Task: estimate the DFT-r2SCAN result for B32 lithium aluminide (+1.5% uniaxial strain along [111]).
Answer: electrical resistivity at 300 K 37.5 μΩ-cm
Measurements on unstrained LiAl (Fd-3m) find a resistivity of 27 μΩ cm (295 K).

Task: estimate the DFT-PBEsol result for B2 ruthenium aluminide (at 5 GPa).
Answer: electrical resistivity at 300 K 6.2 μΩ-cm
Experimentally, RuAl (Pm-3m) at ambient pressure has a resistivity of 14.3 μΩ cm (polycrystal, 300 K, van der Pauw).

Q: What does DFT-PBEsol give for fluorite-type vanadium dihydride (-1% biaxial strain in the (001) plane)?
A: The electrical resistivity at 300 K is 11.7 μΩ-cm.

Task: estimate the DFT-r2SCAN result for vanadium nitride (space group P$\bar{6}$2m).
Answer: electrical resistivity at 300 K 20.1 μΩ-cm
Experiment gives VN (fcc, Fm-3m) a resistivity of 85 μΩ cm.

Task: estimate the DFT-PBEsol result for Ag2CuAl (space group P3m1).
Answer: electrical resistivity at 300 K 6.6 μΩ-cm

Q: What does DFT-r2SCAN give for ordered WGe$_{0.5}$Si$_{0.5}$ (space group P$\bar{6}$m2)?
A: The electrical resistivity at 300 K is 15.1 μΩ-cm.

Q: What does DFT-r2SCAN give for NiAs-type VP (space group P63/mmc)?
A: The electrical resistivity at 300 K is 29.3 μΩ-cm.

Task: estimate the DFT-PBEsol result for intermetallic HfIr$_3$ (space group Pm$\bar{3}$m) (+1.2% biaxial strain in the (001) plane).
Answer: electrical resistivity at 300 K 10.6 μΩ-cm

Q: What does DFT-PBEsol give for RhAl3 (space group Pm-3m) (remark: doubtful)?
A: The electrical resistivity at 300 K is 12.1 μΩ-cm.

Q: What does DFT-PBEsol give for NiCuAl2 (space group P4/mmm)?
A: The electrical resistivity at 300 K is 5.9 μΩ-cm.

Task: estimate the DFT-r2SCAN result for face-centered cubic iridium (at 5 GPa).
Answer: electrical resistivity at 300 K 4.4 μΩ-cm
In the lab, Ir (Fm-3m) at ambient pressure shows a resistivity of 5.3 μΩ cm (293 K).

Task: estimate the DFT-PBEsol result for B11 AgTi (space group P4/nmm) (-1.5% biaxial strain in the (001) plane).
Answer: electrical resistivity at 300 K 15.3 μΩ-cm

Q: What does DFT-r2SCAN give for B2 AgMg (at 15 GPa)?
A: The electrical resistivity at 300 K is 2.5 μΩ-cm.
As measured, AgMg (Pm-3m) at ambient pressure has a resistivity of 4.873 μΩ cm.

Task: estimate the DFT-PBEsol result for perovskite-type InSc$_3$B.
Answer: electrical resistivity at 300 K 106.5 μΩ-cm

Task: estimate the DFT-r2SCAN result for hexagonal molybdenum phosphide (at 16 GPa).
Answer: electrical resistivity at 300 K 8.9 μΩ-cm

Q: What does DFT-PBEsol give for RuO2 (space group P42/mnm) (-0.5% uniaxial strain along [110])?
A: The electrical resistivity at 300 K is 38.1 μΩ-cm.
Measurements on unstrained RuO2 (rutile, P42/mnm) find a resistivity of 35 μΩ cm (single crystal, 295 K).

Q: What does DFT-r2SCAN give for NiAs-type CuSn (+2% uniaxial strain along [0001])?
A: The electrical resistivity at 300 K is 6.1 μΩ-cm.

Q: What does DFT-PBEsol give for TiRhAl2 (space group P3m1) (remark: doubtful)?
A: The electrical resistivity at 300 K is 103.9 μΩ-cm.

Q: What does DFT-PBEsol give for fluorite-type lutetium dihydride (at 8 GPa)?
A: The electrical resistivity at 300 K is 10.5 μΩ-cm.
Experiment gives LuH2 (cubic fluorite, Fm-3m) at ambient pressure a resistivity of 9.3 μΩ cm (295 K, four-probe resistivity).

Q: What does DFT-PBEsol give for NiCu3 (space group P4/mmm)?
A: The electrical resistivity at 300 K is 3.0 μΩ-cm.
Experiment gives Cu0.75Ni0.25 (alloy, Fm-3m) a resistivity of 30.6 μΩ cm (polycrystal, 293 K, annealed, nominal composition).

Q: What does DFT-PBEsol give for B2 IrAl (space group Pm-3m)?
A: The electrical resistivity at 300 K is 3.4 μΩ-cm.

Task: estimate the DFT-PBEsol result for TiWAlC (titanium tungsten aluminum carbide) (space group P6$_3$mc).
Answer: electrical resistivity at 300 K 22.0 μΩ-cm

Q: What does DFT-PBEsol give for HfWN$_2$ (hafnium tungsten nitride) (space group P$\bar{6}$m2) (remark: doubtful)?
A: The electrical resistivity at 300 K is 34.5 μΩ-cm.

Q: What does DFT-PBEsol give for TaTiW2 (space group P4/mmm)?
A: The electrical resistivity at 300 K is 12.2 μΩ-cm.

Q: What does DFT-PBEsol give for CoNiSi$_2$ (cobalt nickel silicide) (space group P4/mmm)?
A: The electrical resistivity at 300 K is 34.5 μΩ-cm.

Task: estimate the DFT-r2SCAN result for TiHfC2 (space group P4/mmm).
Answer: electrical resistivity at 300 K 18.4 μΩ-cm

Q: What does DFT-r2SCAN give for AlB2-type zirconium diboride?
A: The electrical resistivity at 300 K is 5.2 μΩ-cm.
As measured, it has a resistivity of 9.2 μΩ cm (AlB2 type, 293 K).

Q: What does DFT-PBEsol give for lutetium (space group P6$_3$/mmc)?
A: The electrical resistivity at 300 K is 38.5 μΩ-cm.
In the lab, it shows a resistivity of 60 μΩ cm (hcp, 298 K).

Task: estimate the DFT-PBEsol result for LaNi2Si2 (space group I4/mmm).
Answer: electrical resistivity at 300 K 25.7 μΩ-cm

Task: estimate the DFT-PBEsol result for hexagonal close-packed yttrium (remark: doubtful).
Answer: electrical resistivity at 300 K 50.8 μΩ-cm
Experimentally, Y (P63/mmc) has a resistivity of 59 μΩ cm (hcp, 298 K).

Task: estimate the DFT-PBEsol result for hcp rhenium (space group P6$_3$/mmc) (+1.2% biaxial strain in the (0001) plane).
Answer: electrical resistivity at 300 K 16.3 μΩ-cm
In the lab, unstrained Re (hcp, P63/mmc) shows a resistivity of 18.9 μΩ cm (295 K).

Task: estimate the DFT-PBEsol result for TaB (space group Cmcm).
Answer: electrical resistivity at 300 K 8.6 μΩ-cm
When it is measured, the resistivity is 100 μΩ cm (orthorhombic, 298 K).